PBEsol run on YbRu2P2 (I4/mmm), neutral P-on-Ru antisite, 25-atom cell, from the pure elements finished: formation energy = 3.0 eV
rigid-ion Morse (force field) run on Li2SiO3 (Cmc21), (110) surface, 14.0 Å film finished: E_surf = 1.0 J/m^2
vdW-DF run on Pb₃TiSn₂O₉ (No. 156), neutral point defect V_Sn (site 1 of 2), 30-atom cell, from the pure elements (remark: doubtful: it includes the strain energy of another functional's geometry) finished: formation energy = 8.7 eV
PBEsol run on AlN (No. 225), point defect Cl_N, 12.5% Cl (remark: doubtful) finished: total magnetization of the cell = 0.336 μB, maximum site-projected spin moment = 0.044 μB
r²SCAN0 run on gamma-CuMoO₄ finished: calculated widest band gap in the vicinity of the Fermi level = 4.311 eV, calculated HOMO-LUMO energy gap ΔE_HL = 4.311 eV, maximum site-projected spin moment = 0.811 μB
r²SCAN run on BaGe₂ (No. 191) finished: average volume per atom = 28 Å^3/atom [expt.: BaGe2 (I41/amd): volume 27.76 Å³/atom (diffraction)]
r²SCAN+rVV10 run on orthorhombic SiS₂, point defect Fe_Si, 1 in 16 finished: lattice constant a = 5.421 Å, unit cell dimension b = 9.734 Å, lattice parameter c = 5.532 Å, ⟨d_NN⟩ (dopant site, 4-fold coordination) = 2.199 Å, relative variation of the volume per atom = -0.007 %
mBEEF run on AgAuAl₂O₄ (No. 187), (112̄0) facet, 5.8 Å film finished: calculated energy band gap = 0.8 eV
r²SCAN run on SrRhGa₃ (No. 107), (100) facet, 6.5 Å film finished: E_surf = 1.0 J/m^2
HSE06+D3(BJ) run on ordered NbWS₁.₅Se₂.₅ (No. 6) finished: electronic density of states near the Fermi level (within about 0.4 eV) = 0.296 states/eV per atom
r²SCAN run on Pd₂AuZn (No. 225) finished: electronic density of states near the Fermi level (within about 0.2 eV) = 0.249 states/eV per atom, average v_F = 8.000 10⁵ m/s
r²SCAN+rVV10 run on NbV₃O₁₀ (No. 6) finished: formation energy = -2.6 eV/atom
LDA run on MoPt₅Cu₄ (No. 123) finished: electronic density of states near the Fermi level (within about 0.4 eV) = 0.855 states/eV per atom
r²SCAN run on AgAlSiS₄ (No. 82) finished: calculated widest band gap in the vicinity of the Fermi level = 3.358 eV, calculated HOMO-LUMO energy gap ΔE_HL = 3.358 eV
TPSS run on Ta2WMoO11 (R3m) (remark: doubtful: it includes the strain energy of another functional's geometry) finished: formation energy = -2.3 eV/atom
r²SCAN run on LaIr₂Al₃ (No. 63), neutral point defect Al_Ir, 24-atom cell finished: electronic density of states near the Fermi level (within about 0.4 eV) = 0.426 states/eV per atom